Calculated properties

Experimentally, PtS2 (P-3m1) has a formation enthalpy of -26 kcal/mol, or -0.376 eV/atom (298 K). We ran revPBE on 1T-PtS2 (remark: it relaxed far from the starting structure) and found that its formation energy from the elements is -0.33 eV/atom. When LaP (Fm-3m) is measured, the formation enthalpy is -72.2 kcal/mol (NaCl type). When rock-salt LaP (Fm-3m) is calculated with r2SCAN+D4, the formation energy from the elements is -1.83 eV/atom. When Nb5Si3 (I4/mcm) is measured, the formation enthalpy is -486 kJ/mol, or -0.629 eV/atom (298 K). We ran optB88-vdW on Nb5Si3 (I4/mcm) and found that its formation energy from the elements is -0.59 eV/atom. When LaAgSb2 (P4/nmm) is calculated with rev-vdW-DF2, the formation energy from the elements is -0.76 eV/atom. We ran LDA on defect chalcopyrite ZnGa2S4 and found that its formation energy from the elements is -0.77 eV/atom. In the lab, BiCu3S3 (P212121) shows a formation enthalpy of -209.9 kJ/mol (powder, 298 K, EMF with solid electrolyte). We ran r2SCAN-L on BiCu3S3 (P212121) and found that its formation energy from the elements is -0.28 eV/atom. When InP (F-43m) is measured, the formation enthalpy is -75 kJ/mol (298 K, thermochemical tables). We ran PET-OMATPES (a learned potential that was trained on r2SCAN), at its own relaxed structure and not DFT's on InP and found that its formation energy from the elements is -0.37 eV/atom. We ran r2SCAN, corrected for spin-orbit coupling on B2 CsAu and found that its formation energy from the elements is -0.30 eV/atom.